Mg2Mo3O8 (P63mc) by HSE -> calculated least direct gap 3.04 eV, density 5.46 g/cm³
ScHf2N2S2 (R-3m), (0001) surface, slab: large by r²SCAN -> adsorption energy of CO by r2SCAN -2.32 eV
alpha-Mg₃As₂ by r2SCAN+rVV10, with faces that a learned potential relaxed and DFT didn't -> formation energy of a 5 nm particle, from slabs that a learned potential relaxed and DFT didn't -0.643 eV per atom
magnesium zinc ruthenium fluoride Mg₇Zn₄RuF₂₄ (Pmmm) by HSE -> calculated band gap with spin-orbit coupling 3.50 eV
copper sulfide Cu₁₁S₉ (R3m) by r²SCAN -> formation energy -0.26 eV/atom
Hf₂ZnGeSi₂Se (P4/nmm) by r²SCAN -> volume 17.1 Å³/atom
matlockite-type YOCl by an optimally tuned hybrid (PBE-based) -> tuned share of exact exchange at short range 25.9 %, spread of the Wannier function that it's tuned on 1.27 Å²
ordered In₂Se₂.₅S₀.₅ (I4̄m2) by r²SCAN -> shear modulus 15 GPa, Young's modulus 41 GPa
rhenium carbide Re₂C (P6₃/mmc), (101̄2)-oriented surface by r²SCAN -> surface energy 3.99 J/m2
molybdenum gallium boride Mo₂GaB₂ (I4̄m2), (001)-oriented surface, slab: large by the study of adsorption in BEEF-vdW (on RPBE's structures) -> spread of the adsorption energy of CO over BEEF-vdW's ensemble 0.15 eV
ilmenite-type TiSnO₃ (R3̄) by r2SCAN+U+rVV10 -> volume 15.2 Å³/atom
Be2AsI (I-42d) by r²SCAN -> bulk modulus 50 GPa
iron antimonide FeSb₂ (I4/mcm), (110)-oriented surface by r²SCAN -> work function 4.53 eV
Ta₄C₃N (Pm3̄m) by GGA-PBEsol -> volume 10.8 Å³/atom
tantalum nickel platinum telluride Ta₅Ni₂₁Pt₅Te₁₀ (I4) by r²SCAN -> density 10.28 g/cm³, energy above competing phases 30 meV/atom, cohesive energy 4.93 eV/atom, states at Fermi level 0.51 per eV per atom
Na-Pt-Cu-Sn compound Na₂PtCuSn₂ (P3m1), (0001)-oriented surface by r²SCAN -> adsorption energy of whole CO2 in r2SCAN -1.21 eV
ordered Ga₁.₅Al₀.₅O₃(010) (Pna2₁) by band alignment in G0W0 (on r2SCAN's bands) -> ionisation energy by G0W0 9.65 eV, electron affinity by G0W0 at the most stable face 3.94 eV
Ho-Ni-Pt-Pb compound HoNi₆Pt₂₄Pb (P4/mmm) by r²SCAN -> formation energy -0.19 eV/atom
samarium beryllium gallium oxide Sm₂BeGa₂O₇ (P4̄2₁m) by r²SCAN (remark: 4f levels left out) -> calculated band gap 4.24 eV
RbMg6AlGe3O13(OH)F (P-1) by r²SCAN -> shear modulus 38 GPa, Young's modulus 95 GPa
rhombohedral Y2Fe17 (R-3m) by r²SCAN -> density 7.17 g/cm³, energy above competing phases 12 meV/atom, cohesive energy 4.60 eV/atom, states at Fermi level 0.49 per eV per atom [measured: Y2Fe17 (Th2Ni17 type, P63/mmc): density 7.266 g/cm³ (X-ray density)]
barium vanadium oxide Ba₃V₂O₈ (R3̄m) by r²SCAN -> depth of the self-trapped hole's level 1.49 eV, hole self-trapping energy 0.58 eV, depth of the level of a hole self-trapped on O 1.49 eV
PbSbF₇ (P1̄) by r²SCAN -> formation energy -2.56 eV/atom
Ca12Hf5GeO24 (P2/m) by a hybrid's calculation of manganese's light (HSE06 ΔSCF on r2SCAN+U's structure, scaled to measurement) -> energy of Mn²⁺'s emission 1.57 eV